Simulation summary

Formula; Space group; System; Method; Result; measured
rhombohedral Al2Fe15Nd2; No. 166; (11-23) facet; r2SCAN meta-GGA; surface energy 1.8 J/m2; -
orthorhombic AlCo2Er2; No. 71; -; r2SCAN meta-GGA; "density 8.83 g/cm³; energy above competing phases 4 meV/atom; states at Fermi level 0.72 per eV per atom"; -
monoclinic NbTa2Te6; No. 12; -; r2SCAN+rVV10; net magnetic moment 0.0 μB/atom; -
Tl3S2; P21/m; start: r²SCAN; derived from DFT (r2SCAN); band gap of the r2SCAN run from which G0W0 starts 0.87 eV; -
BiInO2; P63/mmc; (21-30) surface; r2SCAN+rVV10; work function 3.8 eV; -
rhombohedral VSnO2; No. 166; -; HSE06 hybrid DFT; calculated band gap 0.0 eV; -
half-Heusler MgLiSb; -; -; r2SCAN meta-GGA; "density 3.48 g/cm³; energy above competing phases -85 meV/atom; cohesive energy 2.65 eV/atom"; -
antifluorite potassium telluride; -; -; AFQMC on cohesion (with the RPA's size correction); "cohesive energy by AFQMC 2.55 eV per atom; share of the cohesive energy that comes from correlation 32 %"; cohesive energy 2.52 eV per atom (heats of formation)
cubic Re2MoTi; No. 225; -; r2SCAN meta-GGA; volume 15 Å³/atom; -
double perovskite barium magnesium tungstate; -; -; r2SCAN+U; "shear modulus 82 GPa; Young's modulus 205 GPa"; -
MnP-type platinum monogermanide; No. 62; -; r2SCAN meta-GGA; volume 16 Å³/atom; volume 16.14 Å³/atom (diffraction)
Ba4SrO5; R-3m; -; diffusion Monte Carlo on cohesion (with LDA's fixed nodes, against r2SCAN); correction by diffusion Monte Carlo to the cohesive energy -0.14 eV per atom; -
TiV2N; P4/nmm; -; r2SCAN meta-GGA; bulk modulus 200 GPa; -
hexagonal Ag2Ta; No. 191; (21-30) facet; r2SCAN meta-GGA; work function 4.9 eV; -
monoclinic Al2Ag2Te3S; No. 5; -; r2SCAN meta-GGA; formation energy -0.5 eV/atom; -
cubic nickel orthotitanate; No. 227; (110) facet; r2SCAN+U; surface energy 1.7 J/m2; -